Formula & Symmetry & Theory & T$_{vis}$ of a 10 nm film from DMFT [%] & DMFT reflectance at 633 nm [%] & Energy gap of the paramagnetic phase in the DMFT optical-response calculation [eV] & expt. \\
\hline
α-Sr2CrO4 & I4/mmm & r2SCAN+DMFT at 600 K with no U on the anions & 72.4 & 19 & 0.0 & Sr2CrO4 (I4/mmm): band gap = 0.3 eV (film, in-plane optical conductivity) \\